1. GaAgTe2(100) slab (P21/c, #14), thickness t = 7.6 Å: HISS+SOC calculated smallest direct gap 2.569 eV [measured: bulk GaAgTe2 (I-42d): band gap 1.32 eV]
2. AgNa4Cl5(11-20) slab (R-3m, #166), thickness t = 4.0 Å: HSE12 calculated smallest direct gap 4.806 eV
3. InSbSe3 (P3m1, #156), two-dimensional crystal, N = 3 layers: HSE06+D3 calculated smallest direct gap 0.795 eV [measured: bulk InSbSe3 (Pnma): band gap 0.92 eV (optical measurement)]
4. PtLaI (P-3m1, #164), two-dimensional crystal, N = 2 layers: HISS calculated smallest direct gap 1.592 eV
5. GaAl2AsSb2 (Cm), (010) surface, 8.5 Å film: HSE06 calculated smallest direct gap 1.570 eV
6. CdZnSe2 (R3m), (11-20) surface, 6.2 Å film: HSE06 calculated smallest direct gap 2.585 eV [measured: bulk CdZnSe2 (alloy, F-43m): band gap 2.1 eV (experimental value quoted from Adachi's 2009 compilation)]
7. Cs2NiPo2 (Immm): HSE06 calculated smallest direct gap 1.831 eV
8. Be2MgS3(010) slab (Cc, #9), thickness t = 5.5 Å: evGW0@PBEsol calculated smallest direct gap 5.487 eV
9. HgSrO2, (11-20) thin film, ≈12 Å thick, Hg → Zn substitution at the outermost Hg sites: HSEsol calculated smallest direct gap 3.877 eV
10. Ga2SiSe(110) slab (I-42d, #122), thickness t = 10.0 Å: HSE06 calculated smallest direct gap 1.531 eV
11. SnTiHfS6 (Cm, #8), two-dimensional crystal, N = 2 layers: HSE06+D3(BJ) calculated smallest direct gap 1.737 eV
12. MgCa5S6 (C2/m, #12): TASK calculated smallest direct gap 4.479 eV
13. HgMg2S3(010) slab (Fdd2, #43), thickness t = 6.1 Å: HSE06 calculated smallest direct gap 3.375 eV
14. tetragonal WO3 (P4/ncc), (101) surface, 6.6 Å film: HSE06 calculated smallest direct gap 3.688 eV [measured: bulk WO3 (P21/c): smallest direct gap 3.5 eV (direct optical gap, photoelectrochemical)]
15. ZrRb2Cl4Br2(010) slab (C2/m, #12), thickness t = 14.5 Å: HSE06 calculated smallest direct gap 4.517 eV [measured: bulk ZrRb2Cl4Br2 (alloy, Fm-3m): optical gap 3.78 eV (optical band gap)]
16. InAl4As3Sb2 (Imm2), (010) surface, 8.4 Å film: HSE12s calculated smallest direct gap 1.727 eV